First-principles data

According to DFT (PBE), monoclinic CsHg2Br5 in P21/m has an E_f of -0.84 eV/atom.

At the DFT (PBE) level, rhombohedral Sr3Sc4O9 in R3 shows a density of 4.36 g/cm^3, a ΔE vs. competing phases of 28 meV/atom and an E_coh of 6.32 eV/atom.

At the r2SCAN+rVV10 level, rhombohedral BiGaO3 in R3c shows a density of 9.05 g/cm^3 and an E_coh of 4.52 eV/atom.

At the r2SCAN+rVV10 level, K2Na2O(O2) in Immm shows a density of 2.34 g/cm^3 and an E_coh of 3.00 eV/atom.

At the DFT (r2SCAN) level, hexagonal CeIr6B5 in P-6 shows a density of 15.31 g/cm^3, an E_coh of 6.74 eV/atom and a total DOS at the Fermi energy of 0.388 per eV per atom.

At the DFT (r2SCAN) level, orthorhombic K3LuSb2 in Ibam shows an E_f of -0.80 eV/atom.

According to DFT (r2SCAN), monoclinic ordered CrAs0.5P1.5 in Pm has a calculated Eg (direct) of 0.41 eV.

At the DFT (r2SCAN) level, Ni2FeO2(BO3) ludwigite shows a density of 5.23 g/cm^3, a ΔE vs. competing phases of -8 meV/atom and an E_coh of 5.55 eV/atom. As measured, it has a density of 5.19 g/cm³ (bonaccordite).

According to DFT (r2SCAN), trigonal NiPO4 in P3121 (remark: the magnetic order is undecided) has a maximum on-site magnetic moment of 1.96 μB, a magnetization of 0.45 T and a magnetic energy difference ΔE = E_other − EFM (lowest-energy other order) of 0.4 meV per magnetic atom.

According to r2SCAN+U+rVV10, monoclinic Rb3Fe2Br2Cl7 in C2/m has a ΔE vs. competing phases of -5 meV/atom.

According to DFT (r2SCAN), tetragonal Li4Ir3Au9 in I4/mmm has a V/N of 15.8 Å3/atom.

At the r2SCAN+U level, triclinic AuVF7 in P1 shows a maximum on-site magnetic moment of 0.32 μB, a magnetization of 0.00 T and a magnetic energy difference ΔE = E_other − EFM (lowest-energy other order) of -21.1 meV per magnetic atom.

At the DFT (r2SCAN) level, monoclinic HB3O5 in P21 shows a V/N of 7.1 Å3/atom.

At the DFT (r2SCAN) level, Mn2Co4AlSi in P4/mmm shows a total magnetic moment per atom of 1.13 Bohr magnetons per atom.

According to DFT (PBE), orthorhombic NaCoPO4 in Aem2 has a V/N of 14.4 Å3/atom. As measured, NaCoPO4 (P21/c) has a volume of 13.75 Å³/atom (150 K, diffraction).

At the derived from the RPA on formation and cohesion (on r2SCAN's orbitals) level, tetragonal ordered Li4Sn0.5Si0.5 in I41/a shows a RPA formation energy per Li atom of -0.37 eV.